Computed values

| compound | space group | system | theory | remark | result | observed |
|---|---|---|---|---|---|---|
| IrGe32Si31 | P-43m | (211) surface | r2SCAN meta-GGA | - | surface energy σ 1.3 J m⁻² | - |
| HfCrGe | P-62m, no. 189 | - | r2SCAN meta-GGA | - | ΔE_f -0.5 eV/atom | - |
| Ba2Nb5O9 | P4/mmm | (001) surface, slab: large | learned potential, on a structure that it relaxed and DFT didn't | - | MLIP adsorption energy of F (MLIP-relaxed structure, no DFT relaxation) -2.445 eV | - |
| La2Mo3O12 | C2/c, no. 15 | - | HSE06 hybrid DFT | - | V/N 15 Å3/atom | volume 15.21 Å³/atom (diffraction) |
| AgZn2GaSe4 | I-42m, no. 121 | - | r2SCAN meta-GGA | - | calculated density 5.45 g cm⁻³; decomposition energy (negative if stable) 9 meV atom⁻¹; cohesive energy E_c 3.03 eV/atom | - |
| Nb10Si6N | P-31m, no. 162 | - | r2SCAN meta-GGA | - | magnetic moment 0.0 Bohr magnetons per atom | - |
| HgNO2 | P21/c, no. 14 | - | r2SCAN+rVV10 | - | calculated density 6.37 g cm⁻³; decomposition energy (negative if stable) 149 meV atom⁻¹; cohesive energy E_c 3.01 eV/atom | - |
| Ni3GeTe2 | P63/mmc | - | r2SCAN+rVV10 | - | computed E_gap 0.0 eV | - |
| SrCeCu2Ge2 | P-3m1 | - | r2SCAN meta-GGA | - | mean E_vac for a set of vacancies 1.99 eV | - |
| MoSi2-type Ti2Pd | I4/mmm | - | r2SCAN meta-GGA | - | calculated density 7.02 g cm⁻³; decomposition energy (negative if stable) -30 meV atom⁻¹; cohesive energy E_c 4.93 eV/atom; N(E_F) 0.58 per eV per atom | - |
| InGa7Al24N32 | Cm, no. 8 | - | r2SCANh | - | magnetic moment 0.0 Bohr magnetons per atom | - |
| Ca3(BO3)2 | R-3c, no. 167 | - | r2SCAN, under hydrostatic pressure | - | bulk modulus K under hydrostatic loading 86 GPa | - |
| Gd2C | R-3m, no. 166 | - | r2SCAN+rVV10 | - | magnetic moment 5.2 Bohr magnetons per atom | saturation moment per atom 5.2 μB (anti-CdCl2-type layered rhombohedral, single crystal, 2 K, vibrating sample magnetometry) |
| P4S5 | P21 | - | r2SCAN meta-GGA | - | magnetic moment 0.0 Bohr magnetons per atom | - |
| CaPtIn2 | Cmcm, no. 63 | - | r2SCAN meta-GGA | - | ΔE_f -0.8 eV/atom | - |
| Y2CuGe3 | Fmmm, no. 69 | dilute solid solution of iron | r2SCAN meta-GGA | - | dissolution energy of iron 0.39 eV; enthalpy of solution of Fe at saturation 0.54 eV; Fe impurity relaxation volume Ω_rel 2.8 Å3 | - |
| Zn2AlO2N | Cmc21 | Ru on Al's site | the study of a defect (r2SCAN, against HSE06's band edges, with one trapped carrier's self-interaction removed) | - | ΔH_f of the defect at E_F = E_VBM + E_g/2 in its most favorable growth limit 3.95 eV | - |
| W5B18P | P3m1 | - | r2SCAN meta-GGA | - | calculated density 8.56 g cm⁻³; decomposition energy (negative if stable) 293 meV atom⁻¹; cohesive energy E_c 6.49 eV/atom; N(E_F) 0.24 per eV per atom | - |
| (010)-oriented orthorhombic SrZrO3 surface | Pnma, no. 62 | - | HSE06, as a correction to r2SCAN | from the mean of two faces 1.6 eV apart; about 1.6 eV more on a face of like energy | IP_HSE06 5.85 eV; E_vac − E_C (HSE06) 0.54 eV | - |
| BaAu2In2 | Pnma, no. 62 | - | r2SCAN meta-GGA | - | lowest energy change on exchanging the positions of two dissimilar atoms 0.54 eV | - |
| HgZn7(O2)8 | R-3 | - | G0W0 with the Bethe-Salpeter equation (from r2SCAN) | - | computed E_g^opt (G0W0+BSE) 3.40 eV; computed electron–hole binding energy counted in the optical gap E_opt 0.79 eV | - |
| BaCdSiSe4 | Ama2, no. 40 | - | HSE06 hybrid DFT | - | computed E_gap 3.1 eV | - |
| Nd2InTe | R-3m, no. 166 | - | r2SCAN+rVV10 | - | V/N 32 Å3/atom | - |
| La5V3O7S6 | Pmmn, no. 59 | - | r2SCAN+rVV10 | - | calculated density 5.51 g cm⁻³; decomposition energy (negative if stable) -31 meV atom⁻¹; cohesive energy E_c 6.39 eV/atom | - |